Calculated properties

Ti₃NbCo₄ [R-3m]
functional: BEEF-vdW
cell volume per atom: 13.5 Å^3/atom

MgBe₃Se₄ [P-43m]
functional: PET-OMAD-S (machine-learned potential)
cell volume per atom: 19.1 Å^3/atom

InBr2I [P63/mmc]
functional: GGA-PBEsol
remark: doubtful: two programs disagree under PBEsol
cell volume per atom: 44.8 Å^3/atom

CuAg₅Sn₂ [Pm], -1% axial strain in the [001] direction
functional: PET-OMat-S (machine-learned potential)
remark: doubtful: this method may have relaxed the cell to another structure than the given one
cell volume per atom: 18.7 Å^3/atom

Ba₂LiAg₃In₄ [P-4m2]
functional: MS-PBEl
cell volume per atom: 27.1 Å^3/atom

Zr2Ti4GeAs2 [Amm2], at 4.5 GPa
functional: r²SCAN
cell volume per atom: 17.2 Å^3/atom

LiHf₂Cl₆ [P-31m], pressure: 1.5 GPa
functional: OFR2
cell volume per atom: 20.1 Å^3/atom

Pd₃Co [P6₃/mmc]
functional: GGA-PBEsol
cell volume per atom: 13.7 Å^3/atom

Ba3V2O8 [R-3m]
functional: MACE-MPA-0 (machine-learned potential)
cell volume per atom: 16.7 Å^3/atom
lab value: volume 15.88 Å³/atom (diffraction)

Ru2As3P [Pm], -1.2% biaxial strain in the (001) plane
functional: HSE
cell volume per atom: 15.6 Å^3/atom

ordered In₀.₆Ga₀.₄P₀.₄As₀.₆ [Imm2], -3.6% equibiaxial strain in (010)
functional: PET-OMat-S (machine-learned potential)
cell volume per atom: 24.8 Å^3/atom

Ni₁₂AlSi₃ [P4/mmm], +1.5% axial strain in the [001] direction
functional: HSE
cell volume per atom: 10.5 Å^3/atom

GeSbSe [C2/m]
functional: r2SCAN+D3(BJ)
cell volume per atom: 28.3 Å^3/atom

PtSeS [P2/m], P2/m order with 67% unlike pairs
functional: HSE06+D3
cell volume per atom: 20.5 Å^3/atom

Ti₃Mo₂C₂N₃ [R3m], pressure: 12 GPa
functional: GGA-PBEsol
cell volume per atom: 9.4 Å^3/atom

L10 AuCu [P4/mmm], -1.5% equibiaxial strain in (100)
functional: rev-vdW-DF2
cell volume per atom: 14.6 Å^3/atom
lab value: unstrained AuCu (P4/mmm): volume 14.39 Å³/atom (diffraction)

ZrSn₂S₄Se₂ [Cm], +1.6% axial strain in the [010] direction
functional: rev-vdW-DF2
cell volume per atom: 24.4 Å^3/atom

Al5As4Sb [Imm2], +1.2% biaxial strain in the (001) plane
functional: GFN1-xTB (tight binding)
cell volume per atom: 22.5 Å^3/atom

La2Ni4RhB4 [Fmmm]
functional: MACE-MPA-0 (machine-learned potential)
remark: doubtful: it relaxed to a cell whose proportions differ from the given one's by over 8%
cell volume per atom: 13.0 Å^3/atom

Sr₂CuGa [R3m]
functional: GGA-PBEsol
cell volume per atom: 32.2 Å^3/atom

CuPbSiP₃ [Cm]
functional: r²SCAN
cell volume per atom: 20.8 Å^3/atom

YMnFeSi₂ [F222], F222 site ordering
functional: GGA-PBEsol
cell volume per atom: 14.8 Å^3/atom

RuNb₃ [P2₁/m]
functional: GGA-PBEsol
remark: doubtful: it relaxed to a cell whose proportions differ from the given one's by over 8%
cell volume per atom: 16.4 Å^3/atom

Cs₂TaOBr₅ [I4mm], pressure: 3 GPa
functional: r²SCAN
cell volume per atom: 29.7 Å^3/atom

hexagonal close-packed palladium
functional: BLYP
cell volume per atom: 16.4 Å^3/atom
lab value: Pd (Fm-3m): volume 14.75 Å³/atom (diffraction)

Ti₅VSn₂O₂ [Amm2], pressure: 6 GPa
functional: PET-OMat-S (machine-learned potential)
remark: doubtful: it relaxed to a cell whose proportions differ from the given one's by over 8%
cell volume per atom: 14.5 Å^3/atom

Y6PbGe3Si4 [P1], -3% biaxial strain in the (001) plane
functional: GGA-PBEsol
cell volume per atom: 20.6 Å^3/atom

scandium(III) telluride (Sc₂Te₃) [Fddd]
functional: HSE
cell volume per atom: 30.1 Å^3/atom
lab value: volume 29.41 Å³/atom (298 K, diffraction)

Na2IrF6 [P-31m], at 10 GPa
functional: r²SCAN
remark: doubtful: the run may have ended in a false, metastable or unconverged electronic or spin state
cell volume per atom: 11.4 Å^3/atom

Cs₂InH₅ [P4/mmm]
functional: SevenNet-l3i5 (machine-learned potential)
cell volume per atom: 22.8 Å^3/atom

Cd2Hg3Se2TeS2 [Pm], at 3 GPa
functional: PET-OMAD-S+D3(BJ) (machine-learned potential)
cell volume per atom: 25.2 Å^3/atom

Fe₅Pt₃ [I4/mmm]
functional: r²SCAN
cell volume per atom: 13.5 Å^3/atom